Calculated properties

B3C3MoNb5 (P3m1, no. 156) by PBE → volume 11.6 A^3/atom
BaBr6Cs2Pb (P4/mmm, no. 123) by MACE-MPA-0+D3(BJ) (machine-learned potential) → volume 45.5 A^3/atom
BN (P-6m2), at 8 GPa by LDA → volume 7.6 A^3/atom [experiment: BN (F-43m) at ambient pressure: volume 5.91 Å³/atom (diffraction)]
ordered In0.75Ga0.25P0.5As0.5 (Cm, no. 8), +3% biaxial strain in the (001) plane by PET-OMAD-S (machine-learned potential) → volume 26.2 A^3/atom
GeSi3TaTi3 (Pm, no. 6) by LDA → volume 14.6 A^3/atom
α-LiFeO2-type InLiO2 by TPSS → volume 11.0 A^3/atom
CdMnSe2 (Pm, no. 6), +1% biaxial strain in the (100) plane by r²SCAN → volume 27.3 A^3/atom
BaMnPb2 (I4/mmm, no. 139) by PET-OMat-S (machine-learned potential) → volume 33.8 A^3/atom
NiAs-type CrTe (P63/mmc, no. 194) by PBEsol (remark: not the ground state) → volume 20.6 A^3/atom [experiment: volume 21.31 Å³/atom (diffraction)]
PtCo3Ge2Si2 (Pm), at 3 GPa by rev-vdW-DF2 → volume 13.2 A^3/atom
AgCuNi (I4mm, no. 107), at 3 GPa by vdW-DF-C09 → volume 12.6 A^3/atom
delafossite CuAlO2 (R-3m) by SevenNet-0 (machine-learned potential) → volume 10.2 A^3/atom [experiment: volume 10.04 Å³/atom (diffraction)]
ordered InTe0.25Se0.25S0.5 (P3m1, no. 156) by PBE+D3(BJ) → volume 29.2 A^3/atom
F6NbZr (Fm-3m, no. 225) by PBEsol → volume 17.5 A^3/atom
ordered InAs0.5Sb0.5 (P-4m2, no. 115) by PBE → volume 33.0 A^3/atom
ordered Ga0.5Al1.5S3 (R3, no. 146), -0.8% biaxial strain in the (0001) plane by PBE → volume 17.6 A^3/atom
ordered Hg0.5Zn0.5Se0.5Te0.5 (Pmm2, no. 25) by PBE+D3(BJ) → volume 25.4 A^3/atom
wurtzite AlN by SCAN → volume 10.4 A^3/atom [experiment: volume 10.43 Å³/atom (diffraction)]
GeSi3 (Pmn21) by GFN1-xTB (tight binding) → volume 22.5 A^3/atom
Al2N4ScY (Pmm2, no. 25) by PET-OMAD-S (machine-learned potential) → volume 10.6 A^3/atom
ordered Sc0.4In0.4Ga0.2N (R3m, no. 160), +0.75% biaxial strain in the (0001) plane by BLYP → volume 12.5 A^3/atom
ZnFeO2 (Pmmm) by PBE → volume 10.2 A^3/atom
layered perovskite KLaO4Ti, at 7.5 GPa by TPSS → volume 13.5 A^3/atom [experiment: KLaO4Ti (P4/nmm) at ambient pressure: volume 14.20 Å³/atom (298 K, diffraction)]
FeMnNiPd (P4mm, no. 99) by PET-OMat-S (machine-learned potential) → volume 13.1 A^3/atom
Ir3Ru4 (P3m1, no. 156), +0.75% uniaxial strain along [11-20] by CHGNet 0.3.0 (machine-learned potential) → volume 14.2 A^3/atom
HfWNb2O8 (Pmmm) by MACE-MPA-0 (machine-learned potential) (remark: doubtful: it relaxed to a cell whose proportions differ from the given one's by over 8%) → volume 12.6 A^3/atom
CSi3 (P-4m2, no. 115) by PBEsol → volume 14.6 A^3/atom
ordered ZnSe0.4Te0.6 (I-4m2, no. 119) by LDA → volume 25.1 A^3/atom
ordered Al0.5Ga0.5P0.25As0.75 (Cm, no. 8) by PBEsol → volume 22.1 A^3/atom
CCaO3 (R3m, no. 160) by MACE-MPA-0 (machine-learned potential) → volume 12.1 A^3/atom [experiment: CCaO3 (R-3c): volume 12.26 Å³/atom (diffraction)]
Cu3Au-type Ni3Pt by revPBE → volume 12.4 A^3/atom
ordered PbZr0.5Ti0.5O3 (Pmm2, no. 25) by PBE → volume 14.4 A^3/atom